DFT results

Compound; Space group; System; Method; Result; experiment
La2Zn6Ge3; P-62m; -; r2SCAN; atomic volume 19.2 Å³ per atom; volume 19.41 Å³/atom (diffraction)
Ba2YVO6; Fm-3m; -; HSE06; calculated smallest direct band-gap energy Eg,dir 2.89 eV; -
CaHfZrN3; P3m1; -; r2SCAN; formation energy per atom -1.85 eV atom⁻¹; -
CaPbLuTaO6; P21; -; r2SCAN; formation energy per atom -3.03 eV atom⁻¹; -
Bi8SiF6; C2/c; -; r2SCAN; magnetic moment per atom 0.00 μB/atom; -
V4NiB4(101) surface; Immm; -; r2SCAN; surface energy per unit area 3.23 J m-2; -
Ti2O3; Ibca; -; r2SCAN+U; calculated smallest direct band-gap energy Eg,dir 0.65 eV; -
CoPt8; I4/mmm; -; r2SCAN; "density 20.00 g/cc; energy relative to competing phases -7 meV per atom; cohesive energy 5.65 eV atom⁻¹; DOS at EF 1.05 per eV per atom"; -
BaTiF6; R-3m; -; HSE06; calculated smallest direct band-gap energy Eg,dir 6.84 eV; -
MgAuGa(111) surface; P4/nmm; -; r2SCAN; surface energy per unit area 0.59 J m-2; -
Sc2Tc3Rh; P63/mmc; -; r2SCAN; formation energy per atom -0.47 eV atom⁻¹; -
LiCuIn2Te4; I-42m; element: Cu; r2SCAN+rVV10, harmonic; RMS displacement of Cu along one axis at 298 K (r2SCAN+rVV10) 0.147 angstrom; -